DFT results

According to PET-OMat-S (machine-learned potential), ordered Mg0.5Cd0.5Se (#156) (P3m1-type order, 25% pairs of dissimilar atoms) has a ΔE relative to the P63mc configuration of -0.819 meV atom⁻¹.
According to DFT-LDA, a sheet of HfS2 has an EA of 5.4 eV.
According to GGA-PBE, Bi2TiFeO6 (Amm2) (-1.5% biaxial strain in the (001) plane) has a lattice parameter a of 7.052 Å, a b-axis lattice constant of 6.234 Å, a cell length c of 7.039 Å, a calculated density of 6.629 g/cm^3, a ⟨dNN⟩ of 1.934 Å and a distance from titanium to the closest atom in its first coordination shell of 1.808 Å.
According to DFT-LDA, NaGaSe2 (#140) has a calculated Eg^dir of 1.584 eV.
According to GGA-PBEsol, RuNbN2 (#25) has an atomic volume of 10 Å3/atom.
At the GGA-PBEsol level, ordered Cd0.8Zn0.2Se (#119) (+0.8% [001] uniaxial strain) shows a calculated Eg^dir of 0.534 eV.
At the GGA-PBEsol level, AgInCu (#44) (remark: doubtful) shows a b-axis lattice constant of 3.296 Å and a cell length c of 9.221 Å.
At the r2SCAN meta-GGA level, SnGe9 (Imm2) (-3% biaxial strain in the (100) plane) shows a longest Sn bond length in the first coordination shell of 2.579 Å and a lattice strain perpendicular to the (100) planes of 1.564 %.
At the r2SCAN meta-GGA level, ordered HgS0.25Se0.5Te0.25 (#8) shows a calculated density of 7.717 g/cm^3, a ⟨dNN⟩ of 2.646 Å, a lattice parameter a of 14.61 Å, a b-axis lattice constant of 4.408 Å, a cell length c of 7.605 Å and an angle β between the conventional lattice vectors a and c of 100.3 °.
At the optB88-vdW level, lutetium sesquitelluride (#167) (remark: doubtful: the cell isn't fully relaxed) shows an atomic volume of 34 Å3/atom.
In the lab, FeB (FeB type, Pnma) shows a saturation moment per atom of 0.56 μB (bulk magnetic measurements). According to GGA-PBE, FeB (Cmcm) has a net magnetic moment μ of 0.7 μB/atom.
According to PET-OMAD-S (machine-learned potential), YSc2In2N5 (R3m) (+0.75% uniaxial strain along [11-20]) has an atomic volume of 12 Å3/atom.
At the GGA-PBEsol level, Sr3SiS (#156) (external pressure of 4 GPa) shows an atomic volume of 28 Å3/atom.
At the PET-MAD-S 1.6 (machine-learned potential) level, ordered Zr0.5Ti0.5O2 (#8) (-2.4% (010) biaxial strain) shows an atomic volume of 13 Å3/atom.
According to DFT-LDA, InGaNAs (R3m) (-1% biaxial strain in the (11-20) plane) has an atomic volume of 18 Å3/atom.
According to GGA-PBEsol, Sr2TiRuO6 (P4/mmm) (+2.4% biaxial strain in the (100) plane, other dimensions held) has a density of states within about 0.2 eV of the Fermi energy of 0.368 states/eV per atom, a spin polarisation near the Fermi level of 17.78 % and a max. atomic spin moment ms of 0.435 μ_B.
Measurements on K2PtBr6 (Fm-3m) at ambient pressure find a volume of 30.80 Å³/atom (diffraction). According to MACE-MPA-0 (machine-learned potential), antifluorite dipotassium hexabromoplatinate (external pressure of 2 GPa) has an atomic volume of 30 Å3/atom.
At the HSE06@PBE level, monoclinic zirconium(IV) molybdate (#15) shows a calculated Eg^dir of 4.678 eV.
According to GGA-PBE, cobalt monoaluminide (#25) (-2.25% [001] uniaxial strain) has an atomic volume of 12 Å3/atom.
According to GGA-PBEsol, GaB12C2 (R-3m) (+1.2% uniaxial strain along [0001]) has a mean transverse strain ε_trans of -0.102 %.
At the PET-OMat-S (machine-learned potential) level, h-TiAl2 (+0.75% [001] uniaxial strain) (remark: without LO-TO splitting) shows a maximum zone-center phonon frequency (no LO-TO splitting) of 345 1/cm.
At the GGA-PBEsol level, a two-dimensional crystal of MnBi2S4 shows a max. atomic spin moment ms of 4.256 μ_B.
At the GGA-PBE level, TaVN2 (#44) (-1.5% [010] uniaxial strain) shows an atomic volume of 10 Å3/atom.
In experiments on unstrained Ba3PbO (Pm-3m), the volume is 32.54 Å³/atom (diffraction). At the r²SCAN+D3(BJ) level, inverse perovskite Ba3PbO (#221) (-2.4% (001) biaxial strain) shows an atomic volume of 31 Å3/atom.